DFT results

rhombohedral ordered Cd0.5Zn0.5Te (No. 160) by DFT (r2SCAN) → lattice constant a 4.470 Å, lattice constant c 22.08 Å
zircon-type BNbO4 by DFT (LDA) → lattice constant a 6.178 Å, lattice constant c 5.444 Å; vs experimental value: a = 6.214, c = 5.476 Å (diffraction)
monoclinic CoNiSi4 (No. 12) by DFT (PBE) → lattice constant a 6.594 Å, lattice constant b 3.795 Å, lattice constant c 6.605 Å, density 4.901 g/cm³, mean distance to the nearest neighbour 2.311 Å, mean distance from Ni to its 8 nearest neighbours 2.349 Å
GeSb2STe3 (R3m) by rev-vdW-DF2 → lattice constant a 4.195 Å, lattice constant c 39.79 Å, density 6.004 g/cm³, mean distance to the nearest neighbour 2.901 Å, mean spacing of the layers 13.26 Å
rhombohedral GaAl3PAs3 (No. 160), In on the Ga site, 1 out of 4 by DFT (PBE) → lattice constant a 4.037 Å, lattice constant c 39.47 Å, mean distance from the doped site to its 4 nearest neighbours 2.578 Å, change in volume per atom 1.414 %
Hf2SnSiO8 (I-4m2), In substituting for Si, 1 in 4 by DFT (PBEsol) → lattice constant a 6.683 Å, lattice constant c 6.507 Å, mean distance from the doped site to its 4 nearest neighbours 2.000 Å, change in volume per atom 2.368 %
monoclinic In2Ga2AlSb5 (No. 8) by DFT (PBE) → lattice constant a 14.97 Å, lattice constant b 4.515 Å, lattice constant c 11.05 Å, density 5.133 g/cm³, mean distance to the nearest neighbour 2.725 Å, β of the conventional cell 119.5 °
orthorhombic TiTaSiGe (No. 31) by DFT (PBE) → lattice constant a 3.489 Å, lattice constant b 7.779 Å, lattice constant c 4.774 Å, density 8.446 g/cm³, mean distance to the nearest neighbour 2.600 Å, shortest distance between two atoms 2.548 Å
coesite (SiO2), B on the Si site (site 2 of 2), 1 out of 8 by DFT (PBEsol) → lattice constant a 7.093 Å, lattice constant b 12.32 Å, lattice constant c 7.084 Å, mean distance from the doped site to its 4 nearest neighbours 1.460 Å, change in volume per atom -3.372 %
tetragonal TiO2 (No. 139), Cl on the O site (2-fold site), doped with 6.25% chlorine by DFT (LDA) → lattice constant a 8.735 Å, lattice constant c 3.766 Å, mean distance from the doped site to its 2 nearest neighbours 2.236 Å, change in volume per atom 3.875 %
Mo2S2SeTe, sheet by DFT (PBE) → lattice constant a 3.309 Å, lattice constant b 5.716 Å, height between the outermost atoms 3.456 Å
Ta6NbC7 (Immm), Hf substituting for Ta (site 3 of 3), 8.33% Hf by DFT (r2SCAN) → lattice constant a 3.167 Å, lattice constant b 4.473 Å, lattice constant c 22.16 Å, mean distance from the doped site to its 6 nearest neighbours 2.265 Å, change in volume per atom 0.760 %